Q: What does DFT (r2SCAN) give for the CaPd5(11-20) surface (P6/mmm, No. 191)?
A: The E_surf is 1.42 J/m2.

Task: estimate the DFT (r2SCAN) result for epsilon-ZrH2 (I4/mmm).
Answer: shear modulus 27 GPa and Young's modulus 75 GPa

Task: estimate the DFT (PBEsol) result for C40 VSi2.
Answer: shear modulus 156 GPa and Young's modulus 367 GPa
As measured, it has a shear modulus of 147.9 GPa (single crystal, Hill average of measured single-crystal elastic constants) and a Young's modulus of 331 GPa.

Task: estimate the DFT (PBEsol) result for the Al5GeP4(11-26) surface (R3m, No. 160).
Answer: E_surf 0.97 J/m2

Q: What does DFT (r2SCAN) give for the Na3Ta8N12(101) surface (C2/m, No. 12)?
A: The E_surf is 1.19 J/m2.

Task: estimate the DFT (r2SCAN) result for SrTa2As2O9 (R-3m).
Answer: atomic volume 15.0 Å³ per atom

Q: What does r2SCANh give for SrCu2GeSe4 (I-42m, No. 121)?
A: The formation energy is -0.82 eV atom⁻¹.

Task: estimate the DFT (r2SCAN) result for NaHf2TaN4 (R-3m, No. 166).
Answer: net magnetization 0.00 Bohr magnetons per atom

Task: estimate the DFT (r2SCAN) result for the Ac3GeN(100) surface (Pm-3m, No. 221).
Answer: E_surf 0.54 J/m2

Task: estimate the DFT (r2SCAN) result for Fr2Si4O9 (P63/m, No. 176).
Answer: calculated density 5.70 g cm⁻³ and ΔE vs. competing phases 43 meV atom⁻¹

Q: What does r2SCAN+rVV10 give for Li11Hg4Sn4SbTe20 (I-4, No. 82)?
A: The atomic volume is 32.1 Å³ per atom.

Q: What does BEEF-vdW give for bixbyite Al2O3?
A: The formation energy is -2.99 eV atom⁻¹.
Measurements on Al2O3 (phase not stated) find a formation enthalpy of -1676 kJ/mol (298.15 K).

Task: estimate the hybrid DFT (HSE06) result for MgZn2Mo2O9 (P21/m, No. 11).
Answer: theoretical smallest valence-to-conduction band separation at the same k-point 5.03 eV and bandgap calculated with spin–orbit coupling (SOC) 5.03 eV

Q: What does hybrid DFT (HSE06) give for CuO2 (Pbca)?
A: The site magnetic moment (max.) is 0.71 μ_B, the μ0M is 0.00 T and the energy change from FM to the most stable non-FM ordering is -26 meV per magnetic atom.

Task: estimate the DFT (r2SCAN) result for the (10-13) surface of Ti8P9 (P63/mmc) (remark: perhaps lowered by a distortion).
Answer: E_surf 1.45 J/m2

Task: estimate the r2SCAN+rVV10 result for CsDyTe4 (P4/nbm, No. 125).
Answer: formation energy -1.12 eV atom⁻¹